Calculated properties

In experiments on Cr (Im-3m), the volume is 11.99 Å³/atom (diffraction). At the optB88-vdW level, bcc Cr shows a volume of 11.7 A^3/atom. At the vdW-DF-cx level, SrAuSi3 [I4mm] shows an enthalpy of formation of -0.43 eV atom⁻¹. At the LAK level, LuNi2B2C [I4/mmm] shows a volume of 10.7 A^3/atom. Measurements on Ga2O3 (C2/m) find a formation enthalpy of -2.2576 eV/atom (monoclinic, 298 K). According to BEEF-vdW, with its ensemble's spread, beta-Ga2O3 [C2/m] has an enthalpy of formation of -1.82 eV atom⁻¹. Experiment gives LiZnNbO4 (P4322) a static permittivity of 15.6 (powder, microwave dielectric measurement). At the HSE06+D3 level, tetragonal spinel LiZnNbO4 shows a static dielectric constant of 15.2. In experiments on V (Im-3m), the volume is 13.83 Å³/atom (298 K, diffraction). According to optB88-vdW, V [Im-3m] has a volume of 13.3 A^3/atom. In the lab, CuGeO3 (Pmma) shows an optical gap of 3.5 eV (roughly, at an unstated temperature, from the absorption edge). At the B3LYP level, orthorhombic CuGeO3 [Pmma] shows a calculated band gap E_g of 4.14 eV. Measurements on U3Si (I4/mcm) find a volume of 19.77 Å³/atom (diffraction). At the r²SCAN0 level, U3Si [I4/mcm] shows a volume of 23.0 A^3/atom. According to revPBE, Nb2CAs MAX phase [P63/mmc] (remark: without LO-TO splitting) has a highest-frequency Γ mode without LO–TO splitting of 592 cm-1. According to r²SCAN0, Pb2VO2(SeO3)2Cl [P21] has a calculated smallest direct gap of 3.69 eV. At the DFT-r2SCAN level, YVO4 [I41/amd] shows a cohesive energy per atom of 6.64 eV atom⁻¹. As measured, Ru2MnGe (Fm-3m) has an ordered moment of 3.8 μB (for Mn, neutron diffraction). According to optB88-vdW, full-Heusler Ru2MnGe has a Mn spin moment of 3.02 μB. Experiment gives EuCd2P2 (P-3m1) a = 4.325, c = 7.177 Å (trigonal CaAl2Si2-type, 298 K, XRD). According to revPBE+D3, EuCd2P2 [P-3m1] has a cell parameter a of 4.274 angstrom and a unit-cell parameter c of 6.899 angstrom. As measured, Sr3Cr2O8 (R-3m) has a volume of 13.89 Å³/atom (diffraction). According to DFT-PBEsol, Sr3Cr2O8 [R-3m] has a volume of 13.6 A^3/atom. At the G0W0 from r²SCAN level, CsCdAuS2 [Cmme] (on the r2SCAN+rVV10 structure) shows a calculated smallest direct gap of 3.76 eV. When DyVO4 (I41/amd) is measured, the C11 is 242 GPa and the C12 is 50 GPa. At the SCAN level, zircon-type DyVO4 shows an isotropic shear modulus of 53.3 GPa, an E (polycrystalline average) of 143 GPa, a polycrystalline Poisson's ratio ν of 0.340, a single-crystal elastic constant C11 of 264 GPa, a single-crystal elastic constant C12 of 55.8 GPa and a single-crystal elastic constant C13 of 97.5 GPa. At the DFT-r2SCAN level, Ca2MgSi2O7 [P-421m] shows a cohesive energy per atom of 6.13 eV atom⁻¹. When CeIn3 (Pm-3m) is measured, the formation enthalpy is -0.5191 eV/atom (AuCu3 type, 298 K, DTA). According to r²SCANh, CeIn3 [Pm-3m] has an enthalpy of formation of -0.65 eV atom⁻¹. Measurements on CeRhAs (Pnma) find a volume of 19.92 Å³/atom (diffraction). According to DFT-r2SCAN, CeRhAs [Pnma] has a volume of 20.2 A^3/atom. At the rVV10 level, CaV2O6 [C2/m] shows a calculated band gap E_g of 2.63 eV. According to r²SCAN+rVV10, O3-LiCoO2 has a single-crystal elastic constant C33 of 246 GPa, a single-crystal elastic constant C44 of 72.6 GPa and a single-crystal elastic constant C66 of 148 GPa. According to r²SCAN+rVV10, Hf2SnC MAX phase [P63/mmc] has a volume of 17.1 A^3/atom. At the optB86b-vdW level, Ba3Bi2TeO9 [P-3c1] shows an enthalpy of formation of -2.10 eV atom⁻¹. At the rVV10 level, CsCl-type CsBr [Pm-3m] shows a volume of 39.1 A^3/atom.